Calculated properties

According to r²SCAN, tetragonal Hf<sub>3</sub>Si<sub>2</sub> (P4/mbm) has a formation energy of -0.8 eV per atom.
According to HSE, CsAg5Te3 (P42/mnm) has a calculated minimum direct band gap of 0.73 eV.
Experimentally, PbVO3Cl (Pnma) has a band gap of 2.25 eV (powder, diffuse reflectance). According to HSE06+D3, orthorhombic PbVO<sub>3</sub>Cl (Pnma) has a calculated minimum direct band gap of 3.39 eV.
Measurements on ZnSnAs2 (I-42d) find a Young's modulus of 98 GPa. At the r2SCAN0 level, chalcopyrite zinc tin arsenide shows a shear modulus of a randomly oriented polycrystal of 38.6 GPa, an isotropic Young's modulus of 97.2 GPa, a ν (polycrystalline) of 0.258, a single-crystal elastic constant C11 of 101 GPa, a single-crystal elastic constant C12 of 49.6 GPa and a single-crystal elastic constant C13 of 49.7 GPa.